Calculated properties

r²SCAN run on hexagonal Al6PtGe2 [No. 189] (remark: metallic, and in good metals electrons carry most of the heat) finished: carrier thermal conductivity LσT at 300 K calculated with PBEsol = 30 W/m-K, K/G = 2.97, P-wave velocity V_P = 4.96 km s⁻¹, transverse speed of sound = 2.39 km s⁻¹, average acoustic velocity = 2.68 km s⁻¹, Debye temperature (Θ_D) = 312 K, minimum phonon thermal conductivity = 0.83 W/m-K
r²SCAN run on cubic WV6Ge [No. 200] (remark: metallic, and in good metals electrons carry most of the heat) finished: Wiedemann–Franz electronic thermal conductivity at 300 K = 7.8 W/m-K, K/G = 2.40, P-wave velocity V_P = 6.11 km s⁻¹, transverse speed of sound = 3.16 km s⁻¹, average acoustic velocity = 3.54 km s⁻¹, Debye temperature (Θ_D) = 440 K, minimum phonon thermal conductivity = 1.2 W/m-K
r²SCAN run on S-Al2CuMg (remark: metallic, and in good metals electrons carry most of the heat) finished: Wiedemann–Franz electronic thermal conductivity at 300 K = 120 W/m-K, K/G = 1.65, P-wave velocity V_P = 6.59 km s⁻¹, transverse speed of sound = 3.82 km s⁻¹, average acoustic velocity = 4.24 km s⁻¹, Debye temperature (Θ_D) = 499 K, minimum phonon thermal conductivity = 1.2 W/m-K
r²SCAN run on orthorhombic PdCuS2 [No. 53] (remark: metallic, and in good metals electrons carry most of the heat) finished: Wiedemann–Franz electronic thermal conductivity at 300 K = 24 W/m-K, K/G = 6.34, P-wave velocity V_P = 4.67 km s⁻¹, transverse speed of sound = 1.69 km s⁻¹, average acoustic velocity = 1.92 km s⁻¹, Debye temperature (Θ_D) = 216 K, minimum phonon thermal conductivity = 0.64 W/m-K
r²SCAN run on tetragonal MoTi2Mg [No. 123] (remark: metallic, and in good metals electrons carry most of the heat) finished: carrier thermal conductivity LσT at 300 K calculated with PBEsol = 14 W/m-K, K/G = 2.61, P-wave velocity V_P = 5.41 km s⁻¹, transverse speed of sound = 2.72 km s⁻¹, average acoustic velocity = 3.05 km s⁻¹, Debye temperature (Θ_D) = 349 K, minimum phonon thermal conductivity = 0.89 W/m-K
r²SCAN run on tetragonal Ag2RhMg3 [No. 123] (remark: metallic, and in good metals electrons carry most of the heat) finished: Wiedemann–Franz electronic thermal conductivity at 300 K = 130 W/m-K, K/G = 2.00, P-wave velocity V_P = 4.65 km s⁻¹, transverse speed of sound = 2.55 km s⁻¹, average acoustic velocity = 2.84 km s⁻¹, Debye temperature (Θ_D) = 329 K, minimum phonon thermal conductivity = 0.82 W/m-K
r²SCAN run on hexagonal CoMoP [No. 189] (remark: metallic, and in good metals electrons carry most of the heat) finished: carrier thermal conductivity LσT at 300 K calculated with PBEsol = 12 W/m-K, K/G = 1.90, P-wave velocity V_P = 7.28 km s⁻¹, transverse speed of sound = 4.05 km s⁻¹, average acoustic velocity = 4.51 km s⁻¹, Debye temperature (Θ_D) = 587 K, minimum phonon thermal conductivity = 1.6 W/m-K
r²SCAN run on hexagonal GaTi4SiC2 [No. 187] (remark: metallic, and in good metals electrons carry most of the heat) finished: Wiedemann–Franz electronic thermal conductivity at 300 K = 36 W/m-K, K/G = 1.30, P-wave velocity V_P = 8.18 km s⁻¹, transverse speed of sound = 5.04 km s⁻¹, average acoustic velocity = 5.56 km s⁻¹, Debye temperature (Θ_D) = 700 K, minimum phonon thermal conductivity = 1.8 W/m-K
r²SCAN run on orthorhombic Pd2NdSi [No. 62] (remark: metallic, and in good metals electrons carry most of the heat) finished: Wiedemann–Franz electronic thermal conductivity at 300 K = 7.6 W/m-K, K/G = 2.97, P-wave velocity V_P = 4.57 km s⁻¹, transverse speed of sound = 2.20 km s⁻¹, average acoustic velocity = 2.48 km s⁻¹, Debye temperature (Θ_D) = 279 K, minimum phonon thermal conductivity = 0.71 W/m-K
r2SCAN+rVV10 run on Sc2SbTe [R-3m] (remark: metallic, and in good metals electrons carry most of the heat) finished: electronic part of the thermal conductivity (WF law, r2SCAN, 300 K) = 30 W/m-K, K/G = 1.67, P-wave velocity V_P = 4.73 km s⁻¹, transverse speed of sound = 2.73 km s⁻¹, average acoustic velocity = 3.03 km s⁻¹, Debye temperature (Θ_D) = 308 K, minimum phonon thermal conductivity = 0.66 W/m-K
r²SCAN run on Y4AsPSe2 [P2/m] (remark: metallic, and in good metals electrons carry most of the heat) finished: Wiedemann–Franz electronic thermal conductivity at 300 K = 37 W/m-K, K/G = 1.53, P-wave velocity V_P = 5.38 km s⁻¹, transverse speed of sound = 3.18 km s⁻¹, average acoustic velocity = 3.52 km s⁻¹, Debye temperature (Θ_D) = 364 K, minimum phonon thermal conductivity = 0.79 W/m-K
r²SCAN run on Zr2CS MAX phase [No. 194] (remark: metallic, and in good metals electrons carry most of the heat) finished: Wiedemann–Franz electronic thermal conductivity at 300 K = 46 W/m-K, K/G = 1.46, P-wave velocity V_P = 7.39 km s⁻¹, transverse speed of sound = 4.42 km s⁻¹, average acoustic velocity = 4.89 km s⁻¹, Debye temperature (Θ_D) = 584 K, minimum phonon thermal conductivity = 1.5 W/m-K
r²SCAN run on ScTi2B6 [P6/mmm] (remark: metallic, and in good metals electrons carry most of the heat) finished: Wiedemann–Franz electronic thermal conductivity at 300 K = 110 W/m-K, K/G = 0.95, P-wave velocity V_P = 11.6 km s⁻¹, transverse speed of sound = 7.70 km s⁻¹, average acoustic velocity = 8.42 km s⁻¹, Debye temperature (Θ_D) = 1206 K, minimum phonon thermal conductivity = 3.5 W/m-K
r²SCAN run on monoclinic ordered W0.2Mo0.8 [No. 12] (remark: metallic, and in good metals electrons carry most of the heat) finished: Wiedemann–Franz electronic thermal conductivity at 300 K = 130 W/m-K, K/G = 2.12, P-wave velocity V_P = 6.19 km s⁻¹, transverse speed of sound = 3.33 km s⁻¹, average acoustic velocity = 3.72 km s⁻¹, Debye temperature (Θ_D) = 442 K, minimum phonon thermal conductivity = 1.1 W/m-K
r²SCAN run on cubic Zn2PtRh [No. 225] (remark: metallic, and in good metals electrons carry most of the heat) finished: Wiedemann–Franz electronic thermal conductivity at 300 K = 220 W/m-K, K/G = 2.52, P-wave velocity V_P = 4.84 km s⁻¹, transverse speed of sound = 2.47 km s⁻¹, average acoustic velocity = 2.77 km s⁻¹, Debye temperature (Θ_D) = 345 K, minimum phonon thermal conductivity = 0.95 W/m-K
r²SCAN run on monoclinic AlCu [No. 8] (remark: metallic, and in good metals electrons carry most of the heat) finished: Wiedemann–Franz electronic thermal conductivity at 300 K = 87 W/m-K, K/G = 2.48, P-wave velocity V_P = 5.86 km s⁻¹, transverse speed of sound = 3.00 km s⁻¹, average acoustic velocity = 3.36 km s⁻¹, Debye temperature (Θ_D) = 424 K, minimum phonon thermal conductivity = 1.2 W/m-K
r²SCAN run on orthorhombic NiCo2Y2B6 [No. 65] (remark: metallic, and in good metals electrons carry most of the heat) finished: Wiedemann–Franz electronic thermal conductivity at 300 K = 29 W/m-K, K/G = 1.35, P-wave velocity V_P = 8.19 km s⁻¹, transverse speed of sound = 5.00 km s⁻¹, average acoustic velocity = 5.52 km s⁻¹, Debye temperature (Θ_D) = 754 K, minimum phonon thermal conductivity = 2.1 W/m-K
r²SCAN run on cubic IrRhSc2 [No. 225] (remark: metallic, and in good metals electrons carry most of the heat) finished: Wiedemann–Franz electronic thermal conductivity at 300 K = 160 W/m-K, K/G = 2.40, P-wave velocity V_P = 5.17 km s⁻¹, transverse speed of sound = 2.67 km s⁻¹, average acoustic velocity = 2.99 km s⁻¹, Debye temperature (Θ_D) = 349 K, minimum phonon thermal conductivity = 0.90 W/m-K
r²SCAN run on tetragonal AgPd3Hf2 [No. 99] (remark: metallic, and in good metals electrons carry most of the heat) finished: Wiedemann–Franz electronic thermal conductivity at 300 K = 81 W/m-K, K/G = 2.58, P-wave velocity V_P = 4.41 km s⁻¹, transverse speed of sound = 2.23 km s⁻¹, average acoustic velocity = 2.50 km s⁻¹, Debye temperature (Θ_D) = 289 K, minimum phonon thermal conductivity = 0.74 W/m-K
r²SCAN run on rhombohedral Sc2SiSe [No. 166] (remark: metallic, and in good metals electrons carry most of the heat) finished: Wiedemann–Franz electronic thermal conductivity at 300 K = 33 W/m-K, K/G = 1.64, P-wave velocity V_P = 6.03 km s⁻¹, transverse speed of sound = 3.50 km s⁻¹, average acoustic velocity = 3.88 km s⁻¹, Debye temperature (Θ_D) = 421 K, minimum phonon thermal conductivity = 0.96 W/m-K
r²SCAN run on AgZn3 [P-6m2] (remark: metallic, and in good metals electrons carry most of the heat) finished: Wiedemann–Franz electronic thermal conductivity at 300 K = 110 W/m-K, K/G = 2.60, P-wave velocity V_P = 4.20 km s⁻¹, transverse speed of sound = 2.12 km s⁻¹, average acoustic velocity = 2.37 km s⁻¹, Debye temperature (Θ_D) = 287 K, minimum phonon thermal conductivity = 0.77 W/m-K
r²SCAN run on orthorhombic CuPdRhZr [No. 47] (remark: metallic, and in good metals electrons carry most of the heat) finished: Wiedemann–Franz electronic thermal conductivity at 300 K = 47 W/m-K, K/G = 2.26, P-wave velocity V_P = 5.43 km s⁻¹, transverse speed of sound = 2.87 km s⁻¹, average acoustic velocity = 3.20 km s⁻¹, Debye temperature (Θ_D) = 386 K, minimum phonon thermal conductivity = 1.0 W/m-K
r²SCAN run on tetragonal Al2CuPd [No. 123] (remark: metallic, and in good metals electrons carry most of the heat) finished: carrier thermal conductivity LσT at 300 K calculated with PBEsol = 99 W/m-K, K/G = 2.64, P-wave velocity V_P = 5.84 km s⁻¹, transverse speed of sound = 2.93 km s⁻¹, average acoustic velocity = 3.29 km s⁻¹, Debye temperature (Θ_D) = 410 K, minimum phonon thermal conductivity = 1.1 W/m-K
r²SCAN run on orthorhombic CuPtNiSc [No. 47] (remark: metallic, and in good metals electrons carry most of the heat) finished: Wiedemann–Franz electronic thermal conductivity at 300 K = 48 W/m-K, K/G = 2.41, P-wave velocity V_P = 4.91 km s⁻¹, transverse speed of sound = 2.54 km s⁻¹, average acoustic velocity = 2.84 km s⁻¹, Debye temperature (Θ_D) = 352 K, minimum phonon thermal conductivity = 0.96 W/m-K
r²SCAN run on tetragonal Ti5S4 [No. 87] (remark: metallic, and in good metals electrons carry most of the heat) finished: Wiedemann–Franz electronic thermal conductivity at 300 K = 5.7 W/m-K, K/G = 2.44, P-wave velocity V_P = 6.19 km s⁻¹, transverse speed of sound = 3.18 km s⁻¹, average acoustic velocity = 3.56 km s⁻¹, Debye temperature (Θ_D) = 417 K, minimum phonon thermal conductivity = 1.1 W/m-K
r²SCAN run on rock-salt HfN [No. 225] (remark: metallic, and in good metals electrons carry most of the heat) finished: Wiedemann–Franz electronic thermal conductivity at 300 K = 47 W/m-K, K/G = 1.73, P-wave velocity V_P = 6.04 km s⁻¹, transverse speed of sound = 3.45 km s⁻¹, average acoustic velocity = 3.83 km s⁻¹, Debye temperature (Θ_D) = 505 K, minimum phonon thermal conductivity = 1.4 W/m-K; vs observed: Debye temperature 291 K (NaCl type, 298 K, diffraction, X-ray Debye-Waller factors)
r²SCAN run on La2AuSi [Amm2] (remark: metallic, and in good metals electrons carry most of the heat) finished: Wiedemann–Franz electronic thermal conductivity at 300 K = 6.2 W/m-K, K/G = 2.33, P-wave velocity V_P = 3.64 km s⁻¹, transverse speed of sound = 1.90 km s⁻¹, average acoustic velocity = 2.13 km s⁻¹, Debye temperature (Θ_D) = 210 K, minimum phonon thermal conductivity = 0.46 W/m-K
r²SCAN run on orthorhombic Sn2La [No. 65] (remark: metallic, and in good metals electrons carry most of the heat) finished: Wiedemann–Franz electronic thermal conductivity at 300 K = 19 W/m-K, K/G = 1.83, P-wave velocity V_P = 3.53 km s⁻¹, transverse speed of sound = 1.98 km s⁻¹, average acoustic velocity = 2.21 km s⁻¹, Debye temperature (Θ_D) = 212 K, minimum phonon thermal conductivity = 0.43 W/m-K
r²SCAN run on cubic Al2RhRu [No. 225] (remark: metallic, and in good metals electrons carry most of the heat) finished: Wiedemann–Franz electronic thermal conductivity at 300 K = 270 W/m-K, K/G = 1.66, P-wave velocity V_P = 7.00 km s⁻¹, transverse speed of sound = 4.04 km s⁻¹, average acoustic velocity = 4.49 km s⁻¹, Debye temperature (Θ_D) = 566 K, minimum phonon thermal conductivity = 1.5 W/m-K
r²SCAN run on Mg2TaAlB8 [P6/mmm] (remark: metallic, and in good metals electrons carry most of the heat) finished: carrier thermal conductivity LσT at 300 K calculated with PBEsol = 72 W/m-K, K/G = 1.22, P-wave velocity V_P = 8.84 km s⁻¹, transverse speed of sound = 5.54 km s⁻¹, average acoustic velocity = 6.10 km s⁻¹, Debye temperature (Θ_D) = 868 K, minimum phonon thermal conductivity = 2.5 W/m-K
r²SCAN run on B2 MgLa (remark: metallic, and in good metals electrons carry most of the heat) finished: Wiedemann–Franz electronic thermal conductivity at 300 K = 12 W/m-K, K/G = 1.65, P-wave velocity V_P = 3.80 km s⁻¹, transverse speed of sound = 2.20 km s⁻¹, average acoustic velocity = 2.44 km s⁻¹, Debye temperature (Θ_D) = 230 K, minimum phonon thermal conductivity = 0.46 W/m-K
r²SCAN run on B20 NiSi [P213] (remark: metallic, and in good metals electrons carry most of the heat) finished: Wiedemann–Franz electronic thermal conductivity at 300 K = 21 W/m-K, K/G = 4.44, P-wave velocity V_P = 6.39 km s⁻¹, transverse speed of sound = 2.66 km s⁻¹, average acoustic velocity = 3.01 km s⁻¹, Debye temperature (Θ_D) = 401 K, minimum phonon thermal conductivity = 1.3 W/m-K; vs observed: NiSi (Pnma): Debye temperature 497 K (single crystal, calorimetric, T^3 term of the low-temperature specific heat)